Computed values

With optB86b-vdW, we obtain for Bi₂LaLi₂Ag (P3̄m1) (remark: doubtful: so small a gap may close between the k-points) a computed bandgap of 0.04 eV.
With DFT-HSE06, we obtain for β-HgS (F4̄3m) ((001) in-plane biaxial strain of +0.75%) a computed bandgap of 0.37 eV. Experimentally, HgS (F-43m) has an optical gap of 0.54 eV (film, absorption edge from transmission and reflection).
With TASK, we obtain for Zn2AlNS2 (Cmc21) a computed bandgap of 4.05 eV.
Calculations on Hg2Zn3Te5 (R3m) with DFT-r2SCAN yield a computed bandgap of 0.52 eV.